Calculated properties

trigonal CdMg$_2$O$_3$ in P-3m1 | HSE12 | atomic volume: 10.5 A^3/atom
NbPt2 in Immm | optB88-vdW | atomic volume: 16.1 A^3/atom; vs experimental value: volume 15.60 Å³/atom (diffraction)
LiAg3O2 in Amm2 | r2SCAN+D3(BJ)-ATM | atomic volume: 13.7 A^3/atom; vs experimental value: LiAg3O2 (Ibam): volume 14.10 Å³/atom (diffraction)
monoclinic Li$_2$N$_9$Na in C2/m | LDA | average high-frequency dielectric constant: 2.696 | mean long-wavelength refractive index: 1.642